Simulation summary

lonsdaleite Si, ε$_{biax}$ = +1% in the (10-10) plane
functional: PET-OMAD-S (machine-learned potential)
remark: without LO-TO splitting
maximum zone-center phonon frequency (no LO-TO splitting): 493 cm⁻¹
measured: unstrained Si (4-layer polytype, P63/mmc): highest zone-centre phonon 516 cm⁻¹ (powder, Raman at room temperature)

wurtzite BN
functional: PBE
remark: without LO-TO splitting
maximum zone-center phonon frequency (no LO-TO splitting): 1114 cm⁻¹
measured: BN (hexagonal, AA' stacking, P63/mmc): highest zone-centre phonon 1366 cm⁻¹ (Raman spectroscopy)

orthorhombic MgZnHgTe$_3$ in Imm2
functional: PET-OMat-S (machine-learned potential)
remark: without LO-TO splitting
maximum zone-center phonon frequency (no LO-TO splitting): 259 cm⁻¹

rhombohedral La$_4$S$_3$Te$_3$ in R3m
functional: PBE+D3(BJ)
remark: without LO-TO splitting
maximum zone-center phonon frequency (no LO-TO splitting): 242 cm⁻¹

monoclinic ZrCl$_4$ in P2/c, ε$_{biax}$ = -3.6% in the (001) plane
functional: PBE+D3(BJ)
remark: without LO-TO splitting
maximum zone-center phonon frequency (no LO-TO splitting): 398 cm⁻¹

hexagonal YAlO$_3$ in P6$_3$/mmc, at the lattice parameters of InAlO$_3$
functional: PBEsol
remark: without LO-TO splitting
maximum zone-center phonon frequency (no LO-TO splitting): 813 cm⁻¹

rhombohedral GeAl$_2$Te$_4$ in R-3m
functional: LDA
remark: without LO-TO splitting
maximum zone-center phonon frequency (no LO-TO splitting): 286 cm⁻¹

monoclinic ZnSiO$_3$ in Cm
functional: SevenNet-l3i5 (machine-learned potential)
remark: without LO-TO splitting
maximum zone-center phonon frequency (no LO-TO splitting): 945 cm⁻¹